{"compound": "SrHF", "space_group": "P-62m", "method": "HSE", "theoretical E_g (direct) [eV]": 4.91}
{"compound": "orthorhombic TbAgTe2", "space_group": "#19", "method": "HSE", "remark": "4f levels left out", "theoretical E_g (direct) [eV]": 1.25}
{"compound": "rhombohedral Sr4Cd3Se7", "space_group": "#146", "method": "HSE", "theoretical E_g (direct) [eV]": 2.29}
{"compound": "trigonal LiGaN", "space_group": "#164", "method": "HSE", "theoretical E_g (direct) [eV]": 2.85, "density [g/cm^3]": 4.74, "signed distance to the hull of all other phases (positive above) [meV per atom]": 68}
{"compound": "LuScS3", "space_group": "Pmmn", "method": "HSE", "theoretical E_g (direct) [eV]": 2.24}
{"compound": "3R beta-CuSCN", "space_group": "#160", "method": "HSE", "theoretical E_g (direct) [eV]": 3.77, "measured": "CuSCN (rhombohedral beta-CuSCN, R3m): smallest direct gap 3.84 eV (film, UV-vis absorption)"}
{"compound": "monoclinic LuAlF6", "space_group": "#14", "method": "HSE", "theoretical E_g (direct) [eV]": 9.73}
{"compound": "orthorhombic MnSe2", "space_group": "#58", "method": "HSE", "theoretical E_g (direct) [eV]": 0.68}